DFT results

Measurements on NaNbO3 (Pbcm) find a band gap of 3.78 eV (295 K, spectroscopic ellipsometry). DD-r2SCANH with spin-orbit coupling predicts that N-phase NaNbO3 has a theoretical band gap of 5.00 eV.
r2SCAN with the gap of G0W0@r2SCAN, with independent particles gives Ru3OsGa4Al4 (C2) (gap: G0W0, wavelength: 365, period: 100, width: 30, height: 150) a Re(ñ) of the film at 365 nm of 3.58 and a thin-film extinction coefficient (k) at λ = 365 nm of 2.26.
a fit to the RPA's screening (on r2SCAN's bands) gives TaO2Br (P6/mmm) an inverse screening length of 1.07 Å⁻¹.
r2SCAN+rVV10 gives KAuS (Cmcm) a net magnetic moment μ of 0.00 μ_B/atom.
Boltzmann equation in r2SCAN predicts that ordered ZnSn0.5Si0.5P2 (I-4) (temperature: 300) has a Tr(κ_L)/3 (r2SCAN, T = 300 K) of 27.3 W/m-K, a lattice thermal conductivity along the least conductive direction at 300 K (BTE, r2SCAN) of 25.14 W/m-K, a ratio of maximum to minimum directional lattice thermal conductivity at 300 K from the Boltzmann transport equation with the r2SCAN functional of 1.13, a mean relative spectral width of the phonon modes at 300 K from Boltzmann transport theory at the r²SCAN level of 0.84 % and a fraction of the phonon thermal conductivity carried by interband tunneling at 300 K (r2SCAN BTE) of 0.29 %.
DFT-r2SCAN predicts that KDyF4 (P4/mmm) has a heat of formation of -4.03 eV/atom.
r2SCAN, of the electrons alone, at long wavelengths gives Pb7GeTe8 (Fm-3m) an optical birefringence of 0.000 and a n of 5.132.
r2SCAN+rVV10 gives ordered Ga0.5Al0.5Sb (P-4m2) (temperature: 300) a lattice thermal conductivity along the c axis at 300 K (BTE, r2SCAN) of 39.45 W/m-K.
r2SCAN+DMFT at 600 K with no U on the anions, paramagnetic, at long wavelengths gives YTiO3 (P-1) (double counting: following, bands: r2scan, kelvin: 600, wavelength: 633) a long-wavelength refractive index from DMFT of 3.02.
DFT-r2SCAN predicts that Li2PdSi (P42/mmc) has a net magnetic moment μ of 0.00 μ_B/atom.
rev-vdW-DF2 gives Na6PdGe2S8 (P-1) a heat of formation of -0.88 eV/atom.
r2SCAN+rVV10 gives InSb3O6 (I-42m) a heat of formation of -1.52 eV/atom.